Benchmark for ZnV2O6 (C2)

### Band gap
| source | value | notes |
|---|---|---|
| SOGGA | 2.52 eV | calculated |
| LAK | 2.96 eV | calculated |
| PBE0 | 4.85 eV | calculated |
| DFT (LDA) | 2.50 eV | calculated |
| hybrid DFT (HSE06) | 4.08 eV | calculated |
| HSE06+D3(BJ) | 4.10 eV | calculated |
| PBE+D2 | 2.55 eV | calculated |
| DFT (PBE) | 2.45 eV | calculated |
| DFT (r2SCAN) | 2.83 eV | calculated |
| DFT (PBEsol) | 2.51 eV | calculated |
| lab | 2.09 eV | optical gap, from a Tauc plot for an indirect gap, at an unstated temperature, by diffuse reflectance, on a powder |

### Volume
| source | value | notes |
|---|---|---|
| PET-OMAD-S (machine-learned potential) | 13.59 Å³/atom | calculated |
| PET-OMat-S (machine-learned potential) | 14.55 Å³/atom | calculated |
| DFT (PBEsol) | 13.07 Å³/atom | calculated |
| SevenNet-0 (machine-learned potential) | 14.67 Å³/atom | calculated |
| DFT (PBE) | 14.08 Å³/atom | calculated |
| lab | 11.07 Å³/atom | diffraction |

### Density
| source | value | notes |
|---|---|---|
| DFT (PBEsol) | 3.716 g/cm³ | calculated |
| lab | 4350 kg/m³, or 4.35 g/cm³ | - |
| lab | 4.38 g/cm³ | single crystal, X-ray density |